Calculated properties

Within r²SCAN+rVV10, Zn3Al2Se6 (C2) is found to have a formation energy from the elements of -0.9 eV per atom.

Within r²SCAN+DMFT at 600 K with a fixed double counting, CaCu5-type LaNi5 (double counting: fixed, kelvin: 600) is found to have a magnetic-ion PDOS normalized to the total DOS at the poorer DMFT gap edge (0 when the gap is absent or determined by a wide band) of 0.00 %.

Hg7Cd8OsTe8S8 (P1) was studied in r²SCAN+rVV10, where its formation energy from the elements equals -0.3 eV per atom.

The (010) surface of Y2Ni2Au (Cmmm) was studied in DFT-r2SCAN, where its r2SCAN E_ad(OH) equals -1.94 eV, its r²SCAN adsorption energy of Cl equals -2.74 eV and its r²SCAN adsorption energy difference ΔE_Cl − ΔE_OH equals -0.805 eV.

Sc4AgZn3 (P4/mmm) was studied in DFT-r2SCAN, where its atomic volume equals 19 Å³/atom.

TiSn15O32 (Fmmm) was studied in B3LYP, where its crystallographic density D_x equals 6.61 g/cm³ and its signed distance to the hull of all other phases (positive above) equals 10 meV/atom.

Ag16Sn7ReTe8S16 (Fmm2) was studied in r²SCAN+rVV10, where its crystallographic density D_x equals 5.60 g/cm³, its signed distance to the hull of all other phases (positive above) equals 107 meV/atom and its E_coh per atom equals 3.37 eV per atom.

Within DFT-r2SCAN, a (10-2)-oriented surface of LiAg5Cd4 (P-1) is found to have a surface energy per unit area of 0.8 J m-2.

Within DFT-r2SCAN, a (212)-oriented surface of α-Nb2C (Pnma) is found to have a surface energy per unit area of 3.1 J m-2.

Within DFT-r2SCAN, MgHg2Se2S (Cmc21) is found to have a formation energy from the elements of -0.7 eV per atom.

Bi8GaIr7O32 (P1) was studied in r²SCANh, where its formation energy from the elements equals -1.0 eV per atom.

A (112)-oriented surface of Ta5Ge3 (I4/mcm) was studied in DFT-r2SCAN, where its surface energy per unit area equals 2.1 J m-2.

Bi2Au4O5 (Pnna) was studied in DFT-HSE06, where its calculated min. direct gap equals 2.12 eV, its crystallographic density D_x equals 11.18 g/cm³ and its signed distance to the hull of all other phases (positive above) equals 113 meV/atom.

A Pd dopant on an Ag site in Ag2CdSiTeS3 (Cm) was studied in r²SCAN, against HSE06's band edges, where its donor ionization energy ΔE_D from the conduction band edge equals 1.18 eV, its min(E_T − E_V, E_C − E_T) for the deepest defect level equals 0.45 eV and its depth of the impurity acceptor level above the top of the valence band equals 1.05 eV.

Within DFT-r2SCAN, Zr3Ga5 (Cmcm) is found to have a crystallographic density D_x of 7.28 g/cm³, a signed distance to the hull of all other phases (positive above) of -4 meV/atom, an E_coh per atom of 4.58 eV per atom and a total density of states (TDOS) at E_F of 0.34 per eV per atom.

Within DFT-r2SCAN, an interstitial P atom in Hf2ZrNi4Si4 (Immm) (remark: with the framework broken) is found to have an E_b of one added P atom of -1.98 eV.

ZnBeO2 (I-42d) was studied in the study of doping limits (r²SCAN, against HSE06's band edges), where its E_CBM − E_pin for n-type doping equals 0.04 eV and its p-type doping limit above the VBM equals 0.47 eV.

ZnSO4 (I-4) was studied in r²SCAN+rVV10, where its atomic volume equals 14 Å³/atom. In experiments on ZnSO4 (Pnma), the volume is 11.55 Å³/atom (diffraction).

Within DFT-HSE06, In2Ti2O7 (Pnma) is found to have a calculated min. direct gap of 2.59 eV and a calculated energy gap including spin-orbit interaction of 2.59 eV.

An interstitial Ni atom in Sc4ZrN5 (Immm) was studied in DFT-r2SCAN, where its E_b of one added Ni atom equals -5.29 eV, its change in cell volume induced by one extra nickel atom equals 15.2 Å^3 and its net cell magnetic moment change ΔM for one added Ni atom equals 0.00 μB.

Pt2GaSi2 (P63/mmc) was studied in DFT-r2SCAN, where its atomic volume equals 16 Å³/atom.

A (10-14)-oriented surface of α-NaFeO2-type KCeS2 was studied in DFT-r2SCAN, where its surface energy per unit area equals 0.4 J m-2.

Within a search for surface states (r²SCAN), Sr2PbO4 (Pbam) (face: (1 1 1), atoms: as cut) is found to have a calculated portion of the bandgap spanned by surface states of 0.96 eV, a calculated in-gap extent of occupied surface states above the bulk VBM of 0.91 eV and a calculated band gap narrowing due to unoccupied surface states of 0.05 eV.

Within DFT-r2SCAN, SrMg6In2 (P4/mmm) is found to have a total magnetic moment per atom of 0.0 μB/atom.